Calculated properties

[r²SCAN] Lu2EuO4 (Pnma, #62): first-order pressure coefficient of the electronic gap = -17.9 meV/GPa, computed hydrostatic deformation potential of the gap (dE_g/dlnV) = 2.37 eV, computed derivative of the smallest direct gap with respect to ln V = 2.37 eV, logarithmic derivative of the magnetic moment with respect to volume = 0.03, bulk modulus under hydrostatic loading = 133 GPa
[r2SCAN+rVV10] C15H24Cl2FeN24O8 (R3, #146): first-order pressure coefficient of the electronic gap = -69.9 meV/GPa, computed hydrostatic deformation potential of the gap (dE_g/dlnV) = 1.06 eV, computed derivative of the smallest direct gap with respect to ln V = 1.09 eV, bulk modulus under hydrostatic loading = 15.1 GPa
[r2SCAN+U] CrSnGeO6 (P42nm): first-order pressure coefficient of the electronic gap = 8.0 meV/GPa, computed hydrostatic deformation potential of the gap (dE_g/dlnV) = -1.89 eV, computed derivative of the smallest direct gap with respect to ln V = -1.84 eV, logarithmic derivative of the magnetic moment with respect to volume = 0.67, bulk modulus under hydrostatic loading = 236 GPa
[r²SCAN] Bi4O5Br2 (P21): first-order pressure coefficient of the electronic gap = -25.9 meV/GPa, computed hydrostatic deformation potential of the gap (dE_g/dlnV) = 0.90 eV, computed derivative of the smallest direct gap with respect to ln V = 0.00 eV, bulk modulus under hydrostatic loading = 34.8 GPa
[r²SCAN] IrSi3P2 (P1, #1): first-order pressure coefficient of the electronic gap = 16.3 meV/GPa, computed hydrostatic deformation potential of the gap (dE_g/dlnV) = -2.28 eV, computed derivative of the smallest direct gap with respect to ln V = -4.09 eV, bulk modulus under hydrostatic loading = 140 GPa
[r²SCAN] pyrochlore Sn2Gd2O7: first-order pressure coefficient of the electronic gap = 41.1 meV/GPa, computed hydrostatic deformation potential of the gap (dE_g/dlnV) = -7.59 eV, computed derivative of the smallest direct gap with respect to ln V = -7.59 eV, logarithmic derivative of the magnetic moment with respect to volume = 0.02, bulk modulus under hydrostatic loading = 185 GPa; vs lab value: bulk modulus = 193 GPa (polycrystal, ultrasonic resonance)
[r²SCAN] NaLiSi2O5·2H2O (C2/c): first-order pressure coefficient of the electronic gap = 102 meV/GPa, computed hydrostatic deformation potential of the gap (dE_g/dlnV) = -5.28 eV, computed derivative of the smallest direct gap with respect to ln V = -5.28 eV, bulk modulus under hydrostatic loading = 52.0 GPa
[r²SCAN] CdLiKS2 (P3m1, #156): first-order pressure coefficient of the electronic gap = 86.0 meV/GPa, computed hydrostatic deformation potential of the gap (dE_g/dlnV) = -3.16 eV, computed derivative of the smallest direct gap with respect to ln V = -3.16 eV, bulk modulus under hydrostatic loading = 36.7 GPa
[r2SCAN+U] EuCu3Fe4O12 (Im-3): first-order pressure coefficient of the electronic gap = -4.6 meV/GPa, computed hydrostatic deformation potential of the gap (dE_g/dlnV) = 0.94 eV, computed derivative of the smallest direct gap with respect to ln V = 1.06 eV, logarithmic derivative of the magnetic moment with respect to volume = 0.14, bulk modulus under hydrostatic loading = 206 GPa
[r2SCAN+rVV10] GaSr2AsSe5 (Cmc2_1, #36): first-order pressure coefficient of the electronic gap = 8.9 meV/GPa, computed hydrostatic deformation potential of the gap (dE_g/dlnV) = -0.42 eV, computed derivative of the smallest direct gap with respect to ln V = -0.79 eV, bulk modulus under hydrostatic loading = 47.5 GPa
[r²SCAN] Eu5SiO4Cl6 (C2/c, #15): first-order pressure coefficient of the electronic gap = 62.0 meV/GPa, computed hydrostatic deformation potential of the gap (dE_g/dlnV) = -2.65 eV, computed derivative of the smallest direct gap with respect to ln V = -2.65 eV, logarithmic derivative of the magnetic moment with respect to volume = 0.00, bulk modulus under hydrostatic loading = 42.7 GPa
[r²SCAN] Ba3Sr4B3O9F5 (P6_3mc, #186): first-order pressure coefficient of the electronic gap = 24.8 meV/GPa, computed hydrostatic deformation potential of the gap (dE_g/dlnV) = -1.87 eV, computed derivative of the smallest direct gap with respect to ln V = -1.97 eV, bulk modulus under hydrostatic loading = 75.4 GPa
[r²SCAN] Ag2BAsS4 (Pmn21): first-order pressure coefficient of the electronic gap = -29.1 meV/GPa, computed hydrostatic deformation potential of the gap (dE_g/dlnV) = 1.70 eV, computed derivative of the smallest direct gap with respect to ln V = 0.39 eV, bulk modulus under hydrostatic loading = 58.4 GPa
[r²SCAN] Ba2P2O7 (P1): first-order pressure coefficient of the electronic gap = 94.0 meV/GPa, computed hydrostatic deformation potential of the gap (dE_g/dlnV) = -5.41 eV, bulk modulus under hydrostatic loading = 57.6 GPa
[r²SCAN] Mg2ZnP2 (P3m1): first-order pressure coefficient of the electronic gap = 1.2 meV/GPa, computed hydrostatic deformation potential of the gap (dE_g/dlnV) = -0.08 eV, computed derivative of the smallest direct gap with respect to ln V = -2.44 eV, bulk modulus under hydrostatic loading = 69.9 GPa
[r²SCAN] MoSmO4F (P2_1/c, #14) (remark: 4f levels left out): first-order pressure coefficient of the electronic gap = 5.5 meV/GPa, computed hydrostatic deformation potential of the gap (dE_g/dlnV) = -0.47 eV, computed derivative of the smallest direct gap with respect to ln V = -0.58 eV, bulk modulus under hydrostatic loading = 84.9 GPa